ordered AlSb$_{0.5}$As$_{0.25}$P$_{0.25}$ (P$\bar{4}$2m)
functional: PET-MAD-S 1.6 (machine-learned potential)
formation energy: -0.41 eV per atom

TiPtSi (F$\bar{4}$3m)
functional: GW (G₀W₀@PBE)
theoretical smallest direct gap: 2.400 eV

Al$_8$C$_4$S$_3$O (R3m), +1.5% biaxial strain in (0001), no Poisson relaxation
functional: PBEsol
remark: doubtful
hole mass (harmonic mean over directions): 0.455 m_e

Ho$_4$Mn$_3$Sb$_2$Bi$_6$ (P$\bar{4}$m2)
functional: PBE
formation energy: -0.33 eV per atom

Ba$_3$SrTa$_2$O$_9$ (P6$_3$/mmc), -2.4% biaxial strain in (10$\bar{1}$0), no Poisson relaxation
functional: r2SCAN
mean distance to the nearest neighbour: 2.145 Å
shortest distance from Ba to its first shell of neighbours: 2.762 Å
longest distance from Ba to its first shell of neighbours: 3.028 Å

SrScGaO$_4$ (I4mm)
functional: PBE
mean electron effective mass: 1.08 electron masses

TiSnS$_4$ (P$\bar{3}$m1), using the HfSnS$_4$ cell parameters
functional: HSE06
theoretical smallest direct gap: 1.349 eV

Pd2GeSi (Cm)
functional: r2SCAN
remark: doubtful: it includes the strain energy of another functional's geometry
formation energy: -0.45 eV per atom

ordered GeS$_{0.5}$Te$_{0.5}$ (Pm), +1.6% biaxial strain in (100), no Poisson relaxation
functional: PBE
theoretical smallest direct gap: 0.525 eV

Co3In2S2 (R-3m)
functional: SevenNet-0 (machine-learned potential)
volume: 16.0 Å³ per atom
measured: volume 15.93 Å³/atom (diffraction)

ordered Sc$_{0.6}$Ga$_{0.4}$N (I4/mmm), +1.2% (001) biaxial strain
functional: PET-OMat-S+D3(BJ) (machine-learned potential)
energy relative to the unstrained cell: 3.528 meV/atom
mean in-plane stress, positive in tension: 4.259 GPa

LaSc$_2$RuO$_6$ (R3)
functional: r2SCAN
net magnetic moment: 0.10 μB per atom

La$_2$Lu$_2$N$_3$F$_3$ (Pm)
functional: r2SCAN
lattice constant a: 6.054 Å
lattice constant b: 3.708 Å
lattice constant c: 7.029 Å
density: 7.656 g/cm³
mean distance to the nearest neighbour: 2.304 Å
β of the conventional cell: 92.34 °

ordered Sn$_{0.25}$Si$_{0.75}$O$_2$ (Cmmm)
functional: LDA
volume: 8.7 Å³ per atom

hcp Ru (P6$_3$/mmc), +3% biaxial strain in (10$\bar{1}$0), no Poisson relaxation
functional: PET-OMAD-S (machine-learned potential)
energy relative to the unstrained cell: 54.65 meV/atom
mean in-plane stress, positive in tension: 20.23 GPa

LaTiNO$_2$ (Pmma)
functional: PBE
hole mass (harmonic mean over directions): 0.465 m_e